| Compound | Space group | System | Theory | Remark | Result | measured |
|---|---|---|---|---|---|---|
| tetragonal Na2Li2Ba3SrH12 | P-4m2 | substitutional magnesium on the lithium site (Mg_Li), 1 in 4 | GGA-PBE | - | lattice constant a 5.830 Å; length of lattice vector c 8.229 Å; average distance from the impurity site to the 6 nearest atoms 1.934 Å; volumetric strain based on volume per atom 2.056 % | - |
| hcp iridium(0001) surface | - | 6.7 Å film | GGA-PBE | - | calculated band gap 0.00 eV | bulk Ir (Fm-3m): band gap = 0 eV (a metal, no gap) |
| zirconium(IV) oxide | - | (101)-oriented slab, about 15 Å thick, with S for the outermost O | GGA-PBE | - | E_vac − E_CBM 5.01 eV | - |
| orthorhombic CoSBr | Pmmn | two-dimensional structure, 2 layers | vdW-DF-cx | - | energy of cleavage 0.37 J m⁻² | - |
| Si2GeSn | R3m | - | GGA-PBE | - | lattice constant a 4.112 Å; length of lattice vector c 20.34 Å; crystal density 4.140 g/cm³; average nearest-neighbor distance 2.477 Å; shortest distance between non-H atoms 2.421 Å | - |
| cubic aluminium antimonide(110) surface | F-43m | 13.1 Å film | GGA-PBE | - | E_vac − E_CBM 4.20 eV | electron affinity = 3.6 eV (single crystal, (110) face, 300 K) |
| t-tellurium | - | substitutional iodine atom (I_Te), 1 in 27 | GGA-PBEsol | doubtful: the k-mesh, or the interpolation on it, may be too coarse | lattice constant a 4.440 Å; length of lattice vector c 5.801 Å; average distance from the impurity site to the 2 nearest atoms 3.157 Å; volumetric strain based on volume per atom 0.688 % | - |
| monoclinic Ni2Cu5(100) surface | C2/m | 12.3 Å film | r²SCAN | - | WF 4.59 eV | - |
| trigonal HgZn3Te4 | P3m1 | substitutional aluminum on the zinc site (Al_Zn) (site 1 of 3), 8.33% Al | r²SCAN | - | lattice constant a 4.404 Å; length of lattice vector c 14.56 Å; average distance from the impurity site to the 4 nearest atoms 2.679 Å; volumetric strain based on volume per atom 1.105 % | - |
| cubic Mg3ZnO4 | Pm-3m | substitutional silver on the zinc site (Ag_Zn), 1 in 4 | LDA | doubtful | total magnetic moment per cell 0.409 μ_B; max. atomic spin moment ms 0.121 μ_B | - |
| monoclinic In3Al3As2PBi3 | Cm | - | GGA-PBE | - | average distance from As to its 4 nearest neighbors 2.662 Å; average distance from P to its 4 nearest neighbors 2.577 Å | - |
| triclinic Cu2ZnSnSTe3 | P1 | - | rev-vdW-DF2 | - | calculated band gap 0.00 eV | - |
| tetragonal RuNiAl2(110) surface | P4/mmm | 6.3 Å film | r²SCAN | - | surface energy per unit area 2.13 J m⁻² | - |
| In | - | (001) film, about 12 Å thick, with Fe for the outermost In | GGA-PBEsol | - | WF 3.86 eV | - |
| MgSnAs2 | - | (11-20)-oriented slab, about 9 Å thick (on the ordered crystal's own axes), with Bi for the outermost As | PBE+D3(BJ) | - | calculated direct gap Eg,dir 0.349 eV | - |
| CNH6F | R3m | sheet, 2 layers | PBE+D3(BJ) | - | distance between the outermost atomic planes 6.706 Å; average layer spacing d_avg 4.433 Å | - |
| MoRe | R-3m | (10-10) surface, 6.4 Å film | LDA | - | WF 4.73 eV | - |
| trigonal Ga2TeSe | P3m1 | two-dimensional structure, 2 layers | LDA | - | calculated direct gap Eg,dir 0.911 eV | GaTe0.5Se0.5 (alloy, monoclinic, C2/m): band gap = 1.8 eV (nanostructure, photoluminescence) |
| orthorhombic PdNiSi2 | Pmc21 | - | GGA-PBEsol | - | D(E) averaged from about 0.4 eV below to about 0.4 eV above EF 0.271 states/eV per atom | - |
| rock-salt yttrium monoantimonide | - | - | GGA-PBEsol | - | D(E) averaged from about 0.4 eV below to about 0.4 eV above EF 0.161 states/eV per atom | - |
| perovskite lanthanum titanium trioxide | Pnma | - | GGA-PBE | doubtful: it includes the strain energy of another functional's geometry | ΔHf -3.27 eV atom⁻¹ | - |
| monoclinic Pb6S3Se2Te(100) surface | C2/m | 19.2 Å film | GGA-PBEsol | - | E_vac − E_CBM 4.21 eV | - |
| hexagonal CoCu | P63/mmc | substitutional palladium on the copper site (Pd_Cu), 1 in 18 | GGA-PBEsol | - | D(E) averaged from about 0.4 eV below to about 0.4 eV above EF 1.025 states/eV per atom; DOS spin polarization near EF -64.55 %; total magnetic moment per cell 27.61 μ_B; max. atomic spin moment ms 1.545 μ_B | - |
| tetragonal SrTiO3 | I4/mcm | - | PBE0 | - | calculated band gap 4.12 eV | band gap = 3.26 eV (perovskite, single crystal, 3 K, optical absorption) |